Computed values

Task: estimate the PBEsol result for cubic LaPb3Te4 (space group Pm-3m).
Answer: density 7.808 g/cm³, mean distance to the nearest neighbour 3.233 Å, lattice constant a 6.466 Å, mean distance from La to its 6 nearest neighbours 3.233 Å and mean distance from Pb to its 6 nearest neighbours 3.233 Å

Q: What does PBEsol give for half-Heusler LuPtSb (space group F-43m)?
A: The density is 12.15 g/cm³, the mean distance to the nearest neighbour is 2.795 Å, the lattice constant a is 6.454 Å and the mean distance from the Pt site to its 8 nearest neighbours is 2.795 Å.
When it is measured, a = 6.457 Å (half-Heusler C1b).

Task: estimate the PBEsol result for trigonal NiCuGa (space group P3m1).
Answer: density 8.755 g/cm³, mean distance to the nearest neighbour 2.459 Å, lattice constant a 2.660 Å, lattice constant c 5.942 Å and mean distance from the Ga site to its 12 nearest neighbours 2.586 Å

Task: estimate the PBEsol result for fluorite-type LuH2.
Answer: density 9.643 g/cm³, mean distance to the nearest neighbour 2.147 Å, lattice constant a 4.958 Å and mean distance from the Lu site to its 8 nearest neighbours 2.147 Å
In the lab, LuH2 (Fm-3m) shows a density of 9.22 g/cm³ (fluorite) and a = 5.033 Å (cubic fluorite-type, powder).